Calculated properties

[r²SCAN+D3] tetragonal BaWO4: lattice parameter a = 5.623 Å, lattice constant c = 12.616 Å [experiment: a = 5.64, c = 12.689 Å (tetragonal)]
[optB88-vdW] orthorhombic Ag8GeS6 (remark: it relaxed far from the starting structure): heat of formation = -0.17 eV/atom [experiment: formation enthalpy = -287.9 kJ/mol (powder, 298 K, EMF with Ag4RbI5 solid electrolyte)]